DFT results

Within r²SCAN+U, tetragonal CoBa2Si2O7 is found to have a V/N of 15 Å³ per atom. Measurements on CoBa2Si2O7 (P-421m) find a volume of 14.85 Å³/atom (293 K, diffraction).

Within r²SCAN+rVV10, GeS2 in P42/nmc is found to have a V/N of 22 Å³ per atom. Experiment gives GeS2 (I-42d) a volume of 22.88 Å³/atom (diffraction).

the manganese iron oxide Mn3FeO8 in #166 was studied in r²SCAN+U+rVV10, where its V/N equals 10 Å³ per atom.

HgCsGeSe3 in #12 was studied in r²SCAN+rVV10, where its V/N equals 32 Å³ per atom.

A random alloy of GdTi0.5Al0.5O3 in Pnma was studied in r²SCAN+U, where its V/N equals 11 Å³ per atom.

Within DFT (r2SCAN), pre-perovskite lead titanate in #87 is found to have a V/N of 15 Å³ per atom. Experimentally, it has a volume of 14.65 Å³/atom (293 K, diffraction).

Within DFT (r2SCAN), a randomly mixed alloy of Pt3In0.25Zr0.75 in #221 is found to have a V/N of 16 Å³ per atom.

NASICON-type MnTi4P6O24 was studied in r²SCAN+U, where its V/N equals 13 Å³ per atom.

Within DFT (r2SCAN), a random alloy of Zr0.925Ge0.075O2 in P21/c is found to have a V/N of 12 Å³ per atom.

Within r²SCAN+rVV10, the rubidium cadmium bromide RbCd3Br7 in #12 is found to have a V/N of 30 Å³ per atom.

Within DFT (r2SCAN), a randomly mixed alloy of Mg1.857Pd0.143Si in #225 is found to have a V/N of 21 Å³ per atom.

A randomly mixed alloy of Pb0.257Ba0.743Te in #225 was studied in r²SCAN+rVV10, where its V/N equals 41 Å³ per atom.

Within r²SCAN+rVV10, a randomly mixed alloy of Sn0.259Hf0.741Se2 in #164 is found to have a V/N of 26 Å³ per atom.

A random alloy of V0.25Al0.75B2 in P6/mmm was studied in DFT (r2SCAN), where its V/N equals 8 Å³ per atom.

Within DFT (r2SCAN), the strontium bismuth oxide SrBi2O6 in #193 is found to have a V/N of 16 Å³ per atom. In experiments on SrBi2O6 (P-31m), the volume is 15.77 Å³/atom (diffraction).

Within DFT (r2SCAN), a random alloy of PdTe0.25Sb0.75 in P63/mmc is found to have a V/N of 21 Å³ per atom.